First-principles data

formula, symmetry, case, functional, remark, result, measured
Rb2AgTaS4, Fddd, -, r²SCAN+rVV10, -, volume 29.0 Å³/atom, volume = 29.64 Å³/atom (diffraction)
AgIn2AsTe2, I-4m2, -, a search for surface states (r²SCAN+rVV10), "a narrow gap among heavy atoms, without spin-orbit coupling", theoretical reach of empty surface states into the gap 0.00 eV; theoretical reach of filled surface states into the gap 0.00 eV; theoretical part of the gap that surface states fill 0.00 eV, -
SrCu2O2, I41/amd, -, HSE, -, volume 14.8 Å³/atom, -
SrPtGe2, Immm, -, r²SCAN, -, density 8.44 g/cm³; energy above competing phases 34 meV/atom; cohesive energy 4.56 eV/atom; states at Fermi level 0.34 per eV per atom, -
α-hafnium (10-13), -, -, r²SCAN+rVV10, -, surface energy 2.32 J/m2, -
Ni3RhGe8 (111), Pm-3m, -, RPBE, -, adsorption energy of H by RPBE 0.34 eV, -
Cd2SnGeP4 (100), I-4, -, r²SCAN+rVV10, -, surface energy 0.93 J/m2, -
Pd2AgBi (111), Fm-3m, -, r²SCAN, -, surface energy 0.97 J/m2, -
MnZn2, I4_1/amd, -, r²SCAN, -, formation energy -0.09 eV/atom, -
FeNi5Al2, Pbam, -, r²SCAN, -, formation energy -0.40 eV/atom, -
Mn5Si3, P6_3/mcm, -, GGA-PBEsol, -, mean surface energy of the equilibrium shape 2.404 J/m²; flatness of the equilibrium shape 1.16; elongation of the equilibrium shape 1; formation energy of a 5 nm particle -0.160 eV per atom, -
V7Pt, Im-3m, -, r²SCAN, -, bulk modulus 219 GPa, -
Cd2Ge2Sb3P, C2, -, r²SCANh, -, formation energy -0.05 eV/atom, -
Li7Ag24, P4/mmm, spin-paired calculation, r²SCAN, -, volume 17.0 Å³/atom, -
Fe5Pt3, Cmmm, (201) surface, r²SCAN, -, surface energy 2.18 J/m2, -
HfZr3O, Pm-3m, -, r²SCAN, -, shear modulus 73 GPa; Young's modulus 186 GPa, -
Ni2PtSi4 (201), C2/m, spin-paired calculation, r²SCAN, -, work function 4.93 eV, -
BaZrTe3, Pnma, -, r²SCAN, -, shear modulus 19 GPa; Young's modulus 48 GPa, -
TiNb2C2, R-3m, -, r²SCAN, -, density 6.83 g/cm³; energy above competing phases -14 meV/atom; cohesive energy 7.32 eV/atom; states at Fermi level 0.23 per eV per atom, -
Sr8Sb5I, I-4, -, G₀W₀@r²SCAN (with r²SCAN's spin-orbit coupling added), -, theoretical least direct gap by G0W0 with spin-orbit coupling 2.05 eV; theoretical excess of the least direct gap over the band gap by G0W0 with spin-orbit coupling 0.00 eV, -
NbW7, P4/mmm, (100) surface, r²SCAN, "on the NbW3 side of (100), O next to Nb and W, H to W", barrier to splitting adsorbed H2O in r2SCAN 0.48 eV; transition-state energy for splitting H2O in r2SCAN -0.37 eV, -
Zn2SeS, P-4m2, -, HSE, -, theoretical band gap 2.68 eV, -
Zn15BeO16, Cm, -, DFT-LDA, -, density 5.90 g/cm³; energy above competing phases 14 meV/atom, -
CsGaP, Immm, -, r²SCANh, -, theoretical least direct gap 1.22 eV; density 3.91 g/cm³; energy above competing phases 40 meV/atom, -